Computed values

Within r2SCAN+D3(BJ), 3R-niobium diselenide (remark: without LO-TO splitting) is found to have a maximum zone-center phonon frequency (no LO-TO splitting) of 284 cm^-1.
Experiment gives AlAs (F-43m) a volume of 22.67 Å³/atom (diffraction). Within PBEsol, NiAs-type aluminum arsenide is found to have a mean atomic volume of 18.0 Å³/atom.
Sc4Sb3Se (Pmm2, orthorhombic) was studied in HSE06, where its DOS within ~0.2 eV of E_F equals 0.298 states/eV per atom.
TlHI2 (I4/mcm, tetragonal) was studied in MACE-MPA-0 (machine-learned potential), where its mean atomic volume equals 35.4 Å³/atom.
Within optB88-vdW, tantalum diarsenide (P6422, hexagonal) is found to have a mean atomic volume of 17.4 Å³/atom.
PbCd4Se5 (Imm2) was studied in LDA, where its mean atomic volume equals 29.2 Å³/atom.
Within PBEsol, ScVN2 (R-3m, rhombohedral) (fixed ScTiN2 cell) is found to have a lowest ω_opt(Γ) (< 0 if imaginary) of 177.6 cm^-1.
Within r²SCAN, TiGeO4 (Cmmm) (remark: doubtful: two programs disagree under PBEsol) is found to have an average lattice thermal conductivity at room temperature of 23.91 W/(m K) and a direction-averaged lattice contribution to the thermal conductivity at room temperature with every element isotopically pure of 24.38 W/(m K).
Within PBEsol, HfS (P63/mmc) (remark: without LO-TO splitting) is found to have a maximum zone-center phonon frequency (no LO-TO splitting) of 335 cm^-1.
Within PBEsol, ordered YTe0.75Se1.25 (Fmm2, orthorhombic) is found to have an enthalpy of formation of -1.45 eV/atom.
Within r2SCAN+rVV10, VW3 (I4/mmm, tetragonal) is found to have a mean atomic volume of 15.1 Å³/atom.
Within PBEsol, Zr3CuZn2 (P4/mmm, tetragonal) is found to have a ρ_calc of 7.408 g/cm3, a mean distance to the closest neighbouring atom of 2.824 Å, an a-axis lattice constant of 3.236 Å, a unit cell dimension c of 10.02 Å and an average distance from the Cu site to its 8 nearest neighbors of 2.802 Å.